{"compound": "rhombohedral HfZrCSe", "space_group": "R3m", "method": "SevenNet-0 (machine-learned potential)", "volume per atom [Å3/atom]": 16.3}
{"compound": "rhombohedral CaY2SnO6", "space_group": "R3", "system": "+1.5% equibiaxial strain in (10-10)", "method": "LDA", "volume per atom [Å3/atom]": 13.7}
{"compound": "monoclinic Ba2PdPtH8", "space_group": "C2/m", "method": "vdW-DF-cx", "volume per atom [Å3/atom]": 13.7}
{"compound": "hexagonal Pt3Rh", "space_group": "P6_3/mmc", "method": "PET-OMat-S (machine-learned potential)", "volume per atom [Å3/atom]": 15.3}
{"compound": "MgSiO3 ilmenite", "system": "-0.75% strain applied along the [1-100] axis", "experimental value": "unstrained MgSiO3 (R-3): volume = 8.75 Å³/atom (diffraction)", "method": "PET-MAD-S 1.6 (machine-learned potential)", "volume per atom [Å3/atom]": 8.7}
{"compound": "hexagonal Hf6NiGe2", "space_group": "P-62m", "system": "+0.5% strain applied along the [0001] axis", "method": "PET-OMAD-S (machine-learned potential)", "volume per atom [Å3/atom]": 18.6}
{"compound": "monoclinic TaMoW2", "space_group": "P2/m", "method": "HSE06", "volume per atom [Å3/atom]": 16.2}
{"compound": "monoclinic SnWMoS6", "space_group": "Cm", "system": "+2% strain applied along the [010] axis", "method": "rVV10", "volume per atom [Å3/atom]": 20.7}
{"compound": "trigonal BiGaSO6", "space_group": "P312", "method": "PBEsol", "volume per atom [Å3/atom]": 11.3}
{"compound": "Hf8Al3Pb", "space_group": "P422", "method": "r2SCAN", "volume per atom [Å3/atom]": 20.9}
{"compound": "LiIBr2", "space_group": "R-3m", "method": "LDA", "volume per atom [Å3/atom]": 28.5}
{"compound": "trigonal NbTaSi2C4", "space_group": "P3m1", "system": "-1.6% strain applied along the [11-20] axis", "method": "r2SCAN+SOC", "volume per atom [Å3/atom]": 12.2}
{"compound": "zinc-blende Sn0.5Ge0.5", "system": "+3% equibiaxial strain in (001)", "method": "r2SCAN", "volume per atom [Å3/atom]": 29.7}
{"compound": "cubic Sr3SiO5", "space_group": "P-43m", "experimental value": "Sr3SiO5 (P4/ncc): volume = 14.32 Å³/atom (diffraction)", "method": "rigid-ion Morse (force field)", "volume per atom [Å3/atom]": 16.5}
{"compound": "wolframite-type MgMoO4", "system": "at p = 2 GPa", "experimental value": "MgMoO4 (C2/m) at ambient pressure: volume = 13.23 Å³/atom (293 K, diffraction)", "method": "r2SCAN+D3(BJ)", "volume per atom [Å3/atom]": 10.6}
{"compound": "2H-MoTe2", "space_group": "P63/mmc", "system": "+2.25% uniaxial strain along [1-100]", "experimental value": "unstrained MoTe2 (P63/mmc): volume = 24.96 Å³/atom (diffraction)", "method": "r2SCAN+rVV10", "volume per atom [Å3/atom]": 26.1}